Calculated properties

scandium uranium oxide (ScUO4) [C2/c, monoclinic] by DFT (r2SCAN) → largest site-resolved magnetic moment 0.89 μB, μ_0M_s 0.16 T, energy of the lowest non-ferromagnetic order relative to the ferromagnetic state 2.2 meV per magnetic atom
FrSb3F10 [C2/m, monoclinic] by DFT (r2SCAN) → V/N 20.0 Å³ per atom
Ba2PdO2Cl2 [I4/mmm, tetragonal] by DFT (r2SCAN) → V/N 20.8 Å³ per atom
Li7Ge2O6F3 [Cmc21, orthorhombic] by r2SCANh → V/N 8.2 Å³ per atom
K2LuTe2Cl [P63/mmc, hexagonal] by r2SCAN+rVV10 → V/N 32.9 Å³ per atom
manganese germanide (MnGe2) [I4/mcm, tetragonal] by DFT-PBE → V/N 14.8 Å³ per atom
MgFe(CN)4 [Cmmm], no spin by DFT (r2SCAN) → V/N 13.0 Å³ per atom
La3Mg4Ag2 intermetallic [P-62m, hexagonal] by DFT (r2SCAN) → E_f -0.19 eV/atom
titanium tantalum oxide (TiTaO4) [C2, monoclinic] by r2SCAN+U → V/N 13.2 Å³ per atom
TlTaCl6 [C2/c] by DFT-PBE → E_f -1.36 eV/atom
BaMnBeP2 [P42/mmc] by r2SCAN linear response, Monte Carlo → antiferromagnetic ordering temperature T_N from linear-response exchange parameters 625 K
Hg2AuS2F [P21, monoclinic] by r2SCAN+D4 → E_f -0.59 eV/atom
RbKLuYO4 [Pmma, orthorhombic] by DFT (r2SCAN) → V/N 16.1 Å³ per atom
tantalum boride (TaB) [Fm-3m, cubic] by r2SCAN+rVV10 → V/N 12.0 Å³ per atom; vs observed: TaB (Cmcm): volume 11.21 Å³/atom (diffraction)
lithium tantalum tungsten boride (LiTaW3B5) [P-1, triclinic] by DFT-PBE → V/N 10.4 Å³ per atom
Tl2PbTeBr2 [P3m1] by DFT (r2SCAN) → V/N 36.6 Å³ per atom
Cs2SiP2 [Ibam, orthorhombic] by DFT (r2SCAN) → V/N 33.5 Å³ per atom; vs observed: volume 32.66 Å³/atom (diffraction)
NdPtSb [P63mc] by DFT-PBE → E_f -1.10 eV/atom
potassium copper platinum oxide (K2CuPtO4) [Cmmm, orthorhombic] by DFT (r2SCAN) → largest site-resolved magnetic moment 0.50 μB, μ_0M_s 0.00 T, energy of the lowest non-ferromagnetic order relative to the ferromagnetic state -98 meV per magnetic atom
Zn4MnSe5 [Cm] by DFT (r2SCAN) → largest site-resolved magnetic moment 4.26 μB, μ_0M_s 0.00 T, energy of the lowest non-ferromagnetic order relative to the ferromagnetic state -46 meV per magnetic atom
sodium nickel oxide (NaNi2O4) [R-3m, rhombohedral] by DFT (r2SCAN) → E_f -1.25 eV/atom
BaNi2PtO6 [P312] by DFT (r2SCAN) → E_f -1.40 eV/atom
bismuth aluminum oxide (BiAlO3) [R-3, rhombohedral] by hybrid DFT (HSE06) → computed bandgap 4.07 eV
cesium lanthanum titanium oxide (CsLaTiO4) [P4/nmm, tetragonal] by DFT-PBE → net magnetization 0.00 Bohr magnetons per atom